Compound & Space group & Theory & Compression modulus [GPa] & measured \\
\hline
Rb2Na2STe & #99 & PET-OMat-S (machine-learned potential) & 18 & - \\
Rb2CdBr4 & #139 & DFT-PBEsol & 18 & - \\
WMo5Al2 & #115 & SevenNet-0 (machine-learned potential) & 247 & - \\
InAl2GaTeSe3 & #8 & PET-OMat-S+D3(BJ) (machine-learned potential) & 26 & - \\
Zn3HgS3Te & #25 & DFT-PBEsol & 66 & - \\
ZrSiS & P4/nmm & DFT-r2SCAN & 131 & bulk modulus = 141 GPa (tetragonal PbFCl-type, high-pressure synchrotron XRD) \\
VMo & #221 & DFT (LDA) & 258 & - \\
MgCdAt4 & #88 & PET-MAD-S 1.6+D3(BJ) (machine-learned potential) & 14 & - \\
TaPtCu4 & F-43m & DFT-PBEsol & 223 & - \\
BaMg4Ga2Al & #123 & DFT-PBEsol & 41 & - \\
BeCd3S2Se2 & #160 & DFT-PBEsol & 60 & - \\
Cr2MoIr6Zn3 & #65 & MACE-MPA-0 (machine-learned potential) & 254 & - \\